DFT results

Q: What does r2SCAN give for LiAgCu [Imm2, no. 44] (same cell size and shape as AuAgCu)?
A: The electronic DOS in a window of about ±0.2 eV centered on the Fermi energy is 0.293 states/eV per atom, the free-carrier plasma energy averaged over all directions is 7.359 eV and the product of resistivity and electron mean free path, averaged over directions is 9.908 10⁻¹⁶ Ω m².

Task: estimate the HSE06 result for NbRh3 [Pm-3m] (-3% biaxial strain in the (111) plane).
Answer: V/N 13.6 Å³ per atom
In experiments on unstrained NbRh3 (Pm-3m), the volume is 14.34 Å³/atom (diffraction).

Q: What does WC give for chalcopyrite MgSiP2 [I-42d]?
A: The computed band gap is 1.22 eV.
As measured, it has a band gap of 2.03 eV (chalcopyrite, 298 K, pseudodirect, E perpendicular to c, photoconductivity).

Q: What does rMS-RPBEl give for Co₆ZnGaSn₄ [P6/mmm, no. 191]?
A: The magnetic moment per atom is 0.33 μ_B/atom.

Q: What does LDA give for TaAu5 [P-62m]?
A: The electronic DOS in a window of about ±0.2 eV centered on the Fermi energy is 0.386 states/eV per atom.

Q: What does PBEsol give for Nb₂Cu [Fmmm, no. 69]?
A: The electronic DOS in a window of about ±0.2 eV centered on the Fermi energy is 0.673 states/eV per atom and the average Fermi velocity is 4.837 10⁵ m/s.

Q: What does PBEsol give for Ru₄Zn₃NiP₄ [P4̄3m, no. 215]?
A: The V/N is 13.7 Å³ per atom.

Q: What does HISS+SOC give for RbAu₂PSe₄ [I222, no. 23]?
A: The computed band gap is 2.40 eV.